| Compound | Method | Remark | Result | experiment |
|---|---|---|---|---|
| B1 hafnium nitride | vdW-DF-C09 | doubtful | density of states within about 0.4 eV of the Fermi level 0.275 states/eV per atom | - |
| α-antimony telluride | MACE-MPA-0+D3(BJ) (machine-learned potential) | - | volume 31.5 Å³ per atom | volume 31.24 Å³/atom (diffraction) |